Simulation summary

We ran PBEsol on C₄MoZr₃ (space group C2/m) (+3% uniaxial strain along [001]) and found that its calculated bandgap is 0.00 eV.
We ran MACE-MPA-0 (machine-learned potential) on CoNi₃Si₈ (space group Pm3̄m) (+1.5% biaxial strain in the (001) plane, other dimensions held) and found that its E_strain is 6.659 meV/atom and its average in-plane stress (σxx + σyy)/2 (tensile > 0) is 5.072 GPa.
We ran r2SCAN on CaF2-type cobalt disilicide (-1.5% biaxial strain in the (111) plane, other dimensions held) and found that its lowest zone-center optical phonon frequency (negative if imaginary) is 356.6 1/cm.
When Ge3Si3N8 (space group R3) is calculated with revTPSS, the calculated bandgap is 3.13 eV.
We ran MACE-MPA-0 (machine-learned potential) on Sn2HfZrO6 (space group P4/mmm) and found that its V/N is 14.5 A^3/atom.
When zinc-blende boron monophosphide (-4.5% biaxial strain in the (111) plane) is calculated with r2SCAN, the E_strain is 77.46 meV/atom and the average in-plane stress (σxx + σyy)/2 (tensile > 0) is -25.21 GPa.
We ran PBE on CNNbZr (space group P4mm) (+3% uniaxial strain along [001], other dimensions held) and found that its DOS within ~0.4 eV of EF is 0.396 states/eV per atom and its uniaxial stress σ (positive in tension) is 13.59 GPa.
We ran PET-OMAD-S (machine-learned potential) on AlB₂SbSc₆ (space group P4/mmm) and found that its Voigt–Reuss–Hill shear modulus is 67.03 GPa, its VRH Young's modulus is 158.1 GPa, its C11 is 193.0 GPa, its C12 is 26.93 GPa, its C13 is 26.51 GPa and its C33 is 193.3 GPa.
When LaNaO₆Zr₂ (space group Fm3̄m) is calculated with LDA (remark: doubtful), the hole effective mass (harmonic mean over directions) is 1.422 m₀.
We ran r²SCAN+rVV10 on O₅TiW (space group I4mm) (remark: doubtful: it includes the strain energy of another functional's geometry) and found that its ΔHf is -2.57 eV per atom.
We ran r2SCAN on AlBiPd₆ (space group P4/mmm) (remark: doubtful) and found that its DOS within ~0.2 eV of EF is 0.270 states/eV per atom.
When GeSn (space group P3m1) (-1.2% biaxial strain in the (0001) plane) is calculated with PBEsol, the DOS within ~0.2 eV of EF is 0.133 states/eV per atom, the E_strain is 3.102 meV/atom and the average in-plane stress (σxx + σyy)/2 (tensile > 0) is -1.247 GPa.
We ran SevenNet-l3i5 (machine-learned potential) on B₂Ir₂Zn (space group I4/mmm) (remark: doubtful: it relaxed to a cell whose proportions differ from the given one's by over 8%) and found that its ΔHf is -0.31 eV per atom.
When sodium ferrite (space group R3̄m) (-0.8% uniaxial strain along [0001]) is calculated with LDA, the cell length a is 2.860 Å, the lattice parameter c is 15.10 Å, the mass per unit volume is 5.163 g cm⁻³, the average nearest-neighbor distance ⟨dNN⟩ is 2.001 Å, the shortest Fe–neighbor distance in the first coordination shell is 1.914 Å and the longest Fe–neighbour distance in the first coordination sphere is 1.914 Å. When unstrained NaFeO2 (F5_1 type, R-3m) is measured, a = 3.03, c = 15.96 Å. When unstrained NaFeO2 (phase not stated) is measured, the density is 4.05 g/cm³.
When S₇SeSn₄ (space group R3m) is calculated with rSCAN (remark: doubtful: it includes the strain energy of another functional's geometry), the ΔHf is -0.49 eV per atom.
When Ba₂O₆SnZr (space group Fm3̄m) is calculated with WC, the calculated minimum direct band gap is 4.093 eV. Experimentally, BaZr0.5Sn0.5O3 (alloy, Pm-3m) has a band gap of 4.2 eV (UV-vis diffuse reflectance at room temperature).